Computed values

At the SCAN+rVV10 level, ZrTi3C2S2 [P3m1] shows a density of states within about 0.4 eV of the Fermi level of 0.287 states/eV per atom.
According to hybrid DFT (HSE06), the SrPdP(001) surface [#198] (t_film = 6.4 Å) (remark: doubtful: it includes the strain energy of another functional's geometry) has a surface energy of 0.95 J/m².
According to SOGGA, the CuS2(10-10) surface [#166] (t_film = 8.4 Å) has a calculated band gap of 0.00 eV. Experimentally, bulk CuS2 (Pa-3) has a band gap of 0 eV (a metal, no gap).
According to vdW-DF-C09, 2H-WS2 [#194] has a calculated band gap of 0.84 eV. In the lab, it shows a band gap of 1.4 eV (2H, bulk, indirect).
At the EV93 level, the PtAs(10-10) surface [#194] (t_film = 6.7 Å) shows a work function of 4.45 eV.
According to DFT-PBEsol, substitutional sulfur on the selenium site (S_{Se}) in Hf5Se4 [#87] (1 of 12 replaced) has a substitution energy of -0.44 eV.
According to hybrid DFT (HSE06), the Nb2Ru3Al(110) surface [#123] (t_film = 8.8 Å) (remark: doubtful: it includes the strain energy of another functional's geometry) has a surface energy of 2.24 J/m².
At the PBEsol+DMFT level, FeN4 [#2] shows a largest lasting moment of a d shell in the paramagnet of 0.263 μB, a largest instantaneous moment of a d shell of 1.334 μB and a mass enhancement of the quasiparticles of 1.465.